Computed values

D022 NbAl3 (I4/mmm), Cu substituting for Al (site 2 of 2), 1 in 27 | HSE12 | density of states within about 0.4 eV of the Fermi level 0.199 states/eV per atom
Cs2SnCl4Br2 (100) (I4/mmm), film 3.8 angstroms in thickness | HSEsol | ionization potential 7.5 eV
Te4O4Se3S (Cm) | SCAN0 | theoretical band gap 3.0 eV
ZnAl2O4 spinel, selenium replacing zinc, 25% Se doping | GW (G0W0@r2SCAN) | theoretical widest gap near the Fermi level 4.299 eV | theoretical gap between filled and empty levels 4.299 eV
RbHS (R3m), neutral Rb vacancy, 36-atom cell | r²SCAN | theoretical widest gap near the Fermi level 3.798 eV | theoretical gap between filled and empty levels 0.000 eV
Ta3Ru (Fm-3m), neutral tantalum antisite on the ruthenium site, 32-atom host supercell, Ru-rich regime | GGA-PBEsol | formation energy 0.8 eV
ZrCoCu2 (Fmmm) | r²SCAN | density of states within about 0.4 eV of the Fermi level 0.344 states/eV per atom | shear modulus (Hill average) 49.17 GPa | Young's modulus (Hill average) 134.1 GPa | Poisson's ratio (Hill average) 0.363 | longitudinal speed of sound in a polycrystal 5.172 km/s | transverse speed of sound in a polycrystal 2.396 km/s
CsAlH2 (Cmcm), (100) surface, 14.8 Å film | GGA-PBEsol | surface energy 0.3 J/m²
Nb2Co2In (P4/mbm) | r2SCAN+SOC | theoretical band gap 0.0 eV
Rh3S8 (R-3), neutral S interstitial, 33-atom cell | HSEsol | density of states within about 0.4 eV of the Fermi level 0.264 states/eV per atom
BaCuBiTe3 (P21/m), (010) surface, 8.8 Å film | r²SCAN | electron affinity 3.2 eV
ordered YTa0.5Nb0.5Si (P-4m2), neutral interstitial yttrium, pure-element reservoirs, 24-atom supercell | DFT-LDA (remark: doubtful: it includes the strain energy of another functional's geometry) | formation energy 2.7 eV
Ti4AgZn (110) (P4/mmm), film 6.2 angstroms in thickness | r2SCAN+SOC | work function 4.2 eV
Pt5AgSi (P4/mmm), gallium replacing silicon, substituted fraction x = 1/4 | rMS-RPBEl (remark: doubtful: it includes the strain energy of another functional's geometry) | substitution energy 1.2 eV
HfTiSnS6 (Cm) | HSE06+D3(BJ) | onset of strong absorption (10 per μm) 2.189 eV | reflectance at 589 nm 32.88 % | refractive index at 589 nm 3.655 | extinction coefficient at 589 nm 0.341 | refractive index at 193 nm 2.309 | extinction coefficient at 193 nm 1.270
Zr3MoRu2Si3 (010) (Amm2), film 5.9 angstroms in thickness | r²SCAN | surface energy 2.6 J/m²
Ba3NiO4 (R-3c) | r2SCAN+rVV10 | largest spin moment on one atom 1.372 μB
Au4In3Sb3 (P3m1), neutral gold vacancy (site 1 of 4), simulation box of 30 atoms | r2SCAN-L | density of states within about 0.4 eV of the Fermi level 0.384 states/eV per atom
LaMn2SiN (Cmcm) | PET-OMat-S (machine-learned potential) (remark: not the ground state) | lowest optical phonon at the zone centre (negative if imaginary) 116.9 cm⁻¹
Bi4Ta2O11 (P-1), phosphorus replacing oxygen (site 4 of 11), substituted fraction x = 1/22 | DFT-LDA (remark: doubtful: it includes the strain energy of another functional's geometry) | substitution energy 5.9 eV
BaLaS2F (100) (P4/nmm), film 8.3 angstroms in thickness | HSEsol | electron affinity 3.3 eV
TaV2W2Si10 (I4/mmm) | HISS | density of states within about 0.4 eV of the Fermi level 0.209 states/eV per atom
CdZn4S5 (Imm2), (010) surface, 9.6 Å film | HSE | theoretical band gap 3.2 eV [measured: CdZn4S5 (alloy, F-43m): band gap = 3.25 eV (film, 190 nm, optical absorption)]
Ti2TaAl9 (100) (C2/m), film 6.8 angstroms in thickness | optB88-vdW (remark: doubtful: it includes the strain energy of another functional's geometry) | surface energy 1.6 J/m²
Cs2RbGaF6 (110) (Fm-3m), film 9.7 angstroms in thickness | HISS | electron affinity 1.5 eV
Pd4Cu (110) (I4/mmm), film 7.7 angstroms in thickness | MEAM (force field) | surface energy 1.7 J/m²
Ta3AgAu (I4mm) | EAM (force field) (remark: doubtful: it relaxed to a cell whose proportions differ from the given one's by over 8%) | shear modulus (Hill average) 45.00 GPa | Young's modulus (Hill average) 122.5 GPa | energy of mixing from Ta3Ag2 and Ta3Au2 in the I4/mmm structure -5.909 meV/atom | Poisson's ratio (Hill average) 0.361 | longitudinal speed of sound in a polycrystal 3.664 km/s | transverse speed of sound in a polycrystal 1.708 km/s
FeCo3Si4 (R3), neutral iron vacancy, pure-element reservoirs, 32-atom supercell | GGA-PBEsol | formation energy 1.3 eV
KLi6BiO6 (R-3m) | HSE12s | theoretical gap between filled and empty levels 3.353 eV
RaGaAs (P3m1) | HSE | theoretical smallest direct gap 0.914 eV | hole mass (harmonic mean over directions) 0.259 m_e
LaZrCu (Cmcm) | r²SCAN | lattice constant a 3.454 Å | lattice constant b 16.23 Å | lattice constant c 5.056 Å | density 6.883 g/cm³ | mean distance to the nearest neighbour 2.825 Å | shortest distance between two atoms 2.685 Å
Pb2FeNbO6 (Amm2), neutral interstitial oxygen, pure-element reservoirs, 30-atom supercell | r²SCAN (remark: not the ground state; doubtful: it includes the strain energy of another functional's geometry) | formation energy 1.8 eV